First-principles data

- Y₂Hf₂Ir₃ (R-3m): DFT (r2SCAN) a 4.586 angstrom, c-axis lattice parameter 24.05 angstrom, D_calc 12.64 g/cm^3, mean nearest-neighbour (NN) spacing 2.815 angstrom
- CO₂ (carbon dioxide) (P4₂/mnm), at 3 GPa: HSE06+D3 a 4.028 angstrom, c-axis lattice parameter 4.540 angstrom, D_calc 1.984 g/cm^3, mean nearest-neighbour (NN) spacing 1.160 angstrom, minimum distance from O to its nearest neighbors 1.160 angstrom, maximum first-shell bond length around oxygen 1.160 angstrom; vs measured: CO2 (solid, Pa-3) at ambient pressure: density = 1.594 g/cm³ (173 K)
- CdBi₂S₄ (R-3m), +0.75% uniaxial strain along [1-100]: HSE06+D3 a 3.996 angstrom, c-axis lattice parameter 37.46 angstrom, D_calc 6.363 g/cm^3, mean nearest-neighbour (NN) spacing 2.709 angstrom, minimum distance from S to its nearest neighbors 2.695 angstrom, maximum first-shell bond length around sulfur 2.973 angstrom
- Ba3RuO6 (C2/m): DFT (r2SCAN) a 10.42 angstrom, unit-cell edge length b 6.055 angstrom, c-axis lattice parameter 6.323 angstrom, D_calc 6.066 g/cm^3, mean nearest-neighbour (NN) spacing 2.136 angstrom, interaxial angle β in the conventional cell 123.3 degrees
- Pb₄H₆Cl₁₀Si₄ (P-1), -2.4% uniaxial strain along [100]: r2SCAN+D3(BJ) a 6.636 angstrom, unit-cell edge length b 9.596 angstrom, c-axis lattice parameter 9.833 angstrom, D_calc 3.578 g/cm^3, mean nearest-neighbour (NN) spacing 1.935 angstrom, minimum distance from Pb to its nearest neighbors 1.763 angstrom
- Al2Co7Ni (P3m1), at 20 GPa: DFT-PBEsol a 2.470 angstrom, c-axis lattice parameter 18.97 angstrom, D_calc 8.703 g/cm^3, mean nearest-neighbour (NN) spacing 2.362 angstrom, mean bond length between the Al site and its 12 nearest neighbours 2.426 angstrom
- Pd₆Se (R-3m), -2% uniaxial strain along [1-100]: DFT (r2SCAN) a 4.388 angstrom, c-axis lattice parameter 19.02 angstrom, D_calc 11.07 g/cm^3, mean nearest-neighbour (NN) spacing 2.631 angstrom, minimum distance from Pd to its nearest neighbors 2.562 angstrom, maximum first-shell bond length around palladium 3.225 angstrom
- SnZnO₂ (P4mm): r2SCAN+rVV10 a 3.875 angstrom, c-axis lattice parameter 13.22 angstrom, D_calc 5.422 g/cm^3, mean nearest-neighbour (NN) spacing 2.095 angstrom
- SrIn₂SnO₆ (R-3), +1% biaxial strain in the (0001) plane: hybrid DFT (HSE06) a 5.585 angstrom, c-axis lattice parameter 17.53 angstrom, D_calc 5.595 g/cm^3, mean nearest-neighbour (NN) spacing 2.153 angstrom, minimum distance from Sr to its nearest neighbors 2.570 angstrom, maximum first-shell bond length around strontium 2.570 angstrom
- SrVF₆ (R-3m), spins ferromagnetic: DFT-PBEsol a 7.146 angstrom, c-axis lattice parameter 6.857 angstrom, D_calc 4.149 g/cm^3, mean nearest-neighbour (NN) spacing 1.947 angstrom
- CaNiGa6 (P4/mmm): DFT-PBEsol a 4.158 angstrom, c-axis lattice parameter 8.051 angstrom, D_calc 6.168 g/cm^3, mean nearest-neighbour (NN) spacing 2.535 angstrom
- MnCrB₄ (P6/mmm): DFT-PBEsol a 2.958 angstrom, c-axis lattice parameter 11.66 angstrom, D_calc 5.643 g/cm^3, mean nearest-neighbour (NN) spacing 1.885 angstrom
- Sr3RuFe2O9 (P4/mmm): DFT-PBEsol a 3.810 angstrom, c-axis lattice parameter 11.70 angstrom, D_calc 6.057 g/cm^3, mean nearest-neighbour (NN) spacing 2.060 angstrom
- Mg₂SnSiN₄ (I-4), -1% uniaxial strain along [001]: DFT-PBEsol a 4.730 angstrom, c-axis lattice parameter 8.710 angstrom, D_calc 4.285 g/cm^3, mean nearest-neighbour (NN) spacing 1.884 angstrom, minimum distance from Mg to its nearest neighbors 2.073 angstrom, maximum first-shell bond length around magnesium 2.117 angstrom
- Ag₂ZnSnSTe₃ (Cm), -1% biaxial strain in the (001) plane: DFT-PBEsol a 8.368 angstrom, unit-cell edge length b 8.584 angstrom, c-axis lattice parameter 7.584 angstrom, D_calc 5.936 g/cm^3, mean nearest-neighbour (NN) spacing 2.509 angstrom, minimum distance from Zn to its nearest neighbors 2.346 angstrom
- Ce₂IrGe (P2₁/m): DFT-PBEsol a 5.815 angstrom, unit-cell edge length b 4.056 angstrom, c-axis lattice parameter 8.107 angstrom, D_calc 10.03 g/cm^3, mean nearest-neighbour (NN) spacing 2.784 angstrom, interaxial angle β in the conventional cell 109.3 degrees
- C₂H₈ZnN₂O₄Te₂ (P2₁/c), at 8 GPa: r2SCAN+rVV10 a 7.216 angstrom, unit-cell edge length b 9.411 angstrom, c-axis lattice parameter 6.026 angstrom, D_calc 3.714 g/cm^3, mean nearest-neighbour (NN) spacing 1.175 angstrom, mean bond length between the Zn site and its 6 nearest neighbours 2.077 angstrom
- FeSn4 (P4/mcc), +0.5% biaxial strain in the (001) plane: DFT-PBEsol a 6.143 angstrom, c-axis lattice parameter 5.859 angstrom, D_calc 7.972 g/cm^3, mean nearest-neighbour (NN) spacing 2.672 angstrom, minimum distance from Sn to its nearest neighbors 2.672 angstrom, maximum first-shell bond length around tin 2.672 angstrom
- C₁₄H₁₈Ag₂Cl₄N₂ (C2/m), +1.5% biaxial strain in the (001) plane: HSE06+D3 a 18.02 angstrom, unit-cell edge length b 6.904 angstrom, c-axis lattice parameter 8.086 angstrom, D_calc 2.010 g/cm^3, mean nearest-neighbour (NN) spacing 1.303 angstrom, minimum distance from N to its nearest neighbors 1.345 angstrom
- Ba2DyBiO6 (Fm-3m): DFT-PBEsol a 8.587 angstrom, D_calc 7.784 g/cm^3, mean nearest-neighbour (NN) spacing 2.312 angstrom, minimum distance from Ba to its nearest neighbors 3.036 angstrom, maximum first-shell bond length around barium 3.036 angstrom; vs measured: a = 8.583 Å (ordered perovskite)
- Pb6SiO8 (F-43m): hybrid DFT (HSE06) a 10.68 angstrom, D_calc 7.630 g/cm^3, mean nearest-neighbour (NN) spacing 1.995 angstrom
- Pb₂FeTaO₆ (lead iron tantalate) (P4/mmm): DFT (r2SCAN) (remark: not the ground state) a 3.985 angstrom, c-axis lattice parameter 8.103 angstrom, D_calc 9.645 g/cm^3, mean nearest-neighbour (NN) spacing 2.121 angstrom
- Cd₂Zn₄S₂TeSe₃ (Cm), -1% uniaxial strain along [001]: hybrid DFT (HSE06) a 21.40 angstrom, unit-cell edge length b 4.146 angstrom, c-axis lattice parameter 7.074 angstrom, D_calc 5.119 g/cm^3, mean nearest-neighbour (NN) spacing 2.446 angstrom, minimum distance from Se to its nearest neighbors 2.453 angstrom
- Ti2Ta2Se7Te (Pm), -2% biaxial strain in the (001) plane: r2SCAN+D3(BJ) a 6.005 angstrom, unit-cell edge length b 3.457 angstrom, c-axis lattice parameter 12.72 angstrom, D_calc 7.159 g/cm^3, mean nearest-neighbour (NN) spacing 2.566 angstrom, minimum distance from Ta to its nearest neighbors 2.579 angstrom
- Hf4Al3 (P6/mmm), +3% biaxial strain in the (0001) plane: DFT (r2SCAN) a 5.485 angstrom, c-axis lattice parameter 5.321 angstrom, D_calc 9.521 g/cm^3, mean nearest-neighbour (NN) spacing 2.793 angstrom, minimum distance from Hf to its nearest neighbors 2.567 angstrom, maximum first-shell bond length around hafnium 3.417 angstrom; vs measured: unstrained Hf4Al3 (P6/mmm): a = 5.334, c = 5.429 Å (powder), density = 9.844 g/cm³ (X-ray)
- Mn₂FeCo (Imm2): DFT-PBEsol a 2.757 angstrom, unit-cell edge length b 3.949 angstrom, c-axis lattice parameter 7.889 angstrom, D_calc 8.687 g/cm^3, mean nearest-neighbour (NN) spacing 2.392 angstrom
- FrRb₂TaTe₄ (I-42m), I-42m order: hybrid DFT (HSE06) a 8.923 angstrom, c-axis lattice parameter 9.450 angstrom, D_calc 4.791 g/cm^3, mean nearest-neighbour (NN) spacing 3.027 angstrom
- Pt₅S₃Se₆Te (P3m1): r2SCAN+D3(BJ) a 3.713 angstrom, c-axis lattice parameter 25.64 angstrom, D_calc 9.078 g/cm^3, mean nearest-neighbour (NN) spacing 2.489 angstrom, minimum distance from S to its nearest neighbors 2.440 angstrom, maximum first-shell bond length around sulfur 2.461 angstrom
- Mn4Co5 (I4/mmm): DFT-PBEsol a 8.400 angstrom, c-axis lattice parameter 2.792 angstrom, D_calc 8.672 g/cm^3, mean nearest-neighbour (NN) spacing 2.415 angstrom
- HfW2O8 (P-3m1), +1% biaxial strain in the (0001) plane: rev-vdW-DF2 a 5.968 angstrom, c-axis lattice parameter 5.688 angstrom, D_calc 6.380 g/cm^3, mean nearest-neighbour (NN) spacing 1.812 angstrom, minimum distance from O to its nearest neighbors 1.743 angstrom, maximum first-shell bond length around oxygen 1.815 angstrom
- TaMo₂W₃Al₂ (C2), -1% biaxial strain in the (001) plane: DFT (r2SCAN) a 6.986 angstrom, unit-cell edge length b 6.987 angstrom, c-axis lattice parameter 5.044 angstrom, D_calc 13.20 g/cm^3, mean nearest-neighbour (NN) spacing 2.555 angstrom, minimum distance from Mo to its nearest neighbors 2.468 angstrom
- MgAg₂SnSe₄ (I-42m), +1.5% biaxial strain in the (110) plane: hybrid DFT (HSE06) a 5.948 angstrom, c-axis lattice parameter 12.68 angstrom, D_calc 4.998 g/cm^3, mean nearest-neighbour (NN) spacing 2.593 angstrom, minimum distance from Se to its nearest neighbors 2.554 angstrom, maximum first-shell bond length around selenium 2.686 angstrom